layered Li<sub>2</sub>MnO<sub>3</sub> (No. 12), -1.5% [100] uniaxial strain by RPBE (remark: not the ground state) → largest single-site spin moment (m<sub>max</sub>) 2.649 μ_B; vs expt.: unstrained Li2MnO3 (C2/m): ordered moment = 2.345 μB (for Mn, 6 K, neutron powder diffraction)